{"compound": "NiTiO3", "space_group": "R32", "system": "-4.5% biaxial strain in the (0001) plane, other dimensions held", "method": "DFT-r2SCAN", "remark": "not the ground state", "net magnetic moment μ [μB per atom]": 0.40, "expt.": "unstrained NiTiO3 (R-3): saturation moment per atom = 0.446 μB (in a saturating field, 1.5 K, pulsed-field magnetisation)"}
{"compound": "MgAg2SnS4", "space_group": "I222", "method": "PET-OMAD-S (machine-learned potential)", "compression modulus [GPa]": 30}
{"compound": "Hf4CoP", "space_group": "P4/mcc", "system": "-2.25% uniaxial strain along [001]", "method": "DFT-PBEsol", "average volume per atom [Å3/atom]": 17.1}
{"compound": "NbIr2Al5", "space_group": "I4/mmm", "system": "on the lattice of NbNi2Al5", "method": "MACE-MPA-0 (machine-learned potential)", "single-crystal elastic constant C44 [GPa]": 122.0, "Poisson's ratio (Voigt–Reuss–Hill average)": 0.294, "polycrystalline longitudinal elastic wave velocity vl [km s⁻¹]": 6.595, "transverse sound velocity vt of the polycrystalline aggregate [km s⁻¹]": 3.560, "Debye temperature (elastic) [K]": 492.8}
{"compound": "PdSiSe", "space_group": "Pca2_1", "method": "DFT-PBEsol", "Hill-averaged shear modulus GH [GPa]": 60.47, "VRH-averaged elastic modulus E [GPa]": 156.4, "Poisson's ratio (Voigt–Reuss–Hill average)": 0.293, "polycrystalline longitudinal elastic wave velocity vl [km s⁻¹]": 5.513, "transverse sound velocity vt of the polycrystalline aggregate [km s⁻¹]": 2.982, "Debye temperature (elastic) [K]": 382.6}
{"compound": "ReAu3Cu", "space_group": "C2/c", "system": "-1% biaxial strain in the (100) plane", "method": "DFT-PBEsol", "net magnetic moment μ [μB per atom]": 0.24}
{"compound": "Ca2IrO4", "space_group": "I4/mmm", "method": "LAK", "remark": "doubtful: it includes the strain energy of another functional's geometry", "ΔHf [eV atom⁻¹]": -2.17}
{"compound": "CaAuAg3", "space_group": "I4mm", "method": "DFT-PBEsol", "compression modulus [GPa]": 77}